How well do first-principles methods describe Nd2O2S (P-3m1)?

### Lattice constant a
| source | value | notes |
|---|---|---|
| experiment | 3.946 Å | hexagonal |
| experiment | 3.946 Å | powder XRD |
| experiment | 3.94 Å | powder, XRD pattern fitting |
| DFT-PBEsol | 3.887 Å | calculated |
| DFT-PBE | 3.95 Å | calculated |

### Formation energy
| source | value | notes |
|---|---|---|
| experiment | -1734 kJ/mol, or -3.594 eV/atom | formation enthalpy, powder, average of compiled experimental values |
| hybrid DFT (HSE06) | -3.237 eV/atom | calculated |
| MACE-MPA-0 (machine-learned potential) | -3.194 eV/atom | calculated |
| DFT (r2SCAN) | -3.376 eV/atom | calculated |
| DFT-PBE | -3.045 eV/atom | calculated |
| r2SCAN+rVV10 | -3.422 eV/atom | calculated |

### Volume
| source | value | notes |
|---|---|---|
| experiment | 18.31 Å³/atom | diffraction |
| DFT (r2SCAN) | 18.67 Å³/atom | calculated |
| SevenNet-0 (machine-learned potential) | 18.82 Å³/atom | calculated |
| r2SCAN+rVV10 | 18.48 Å³/atom | calculated |
| PET-OMat-S (machine-learned potential) | 18.79 Å³/atom | calculated |
| hybrid DFT (HSE06) | 18.54 Å³/atom | calculated |
| DFT-PBEsol | 17.51 Å³/atom | calculated |
| MACE-MPA-0 (machine-learned potential) | 18.66 Å³/atom | calculated |
| DFT-PBE | 18.39 Å³/atom | calculated |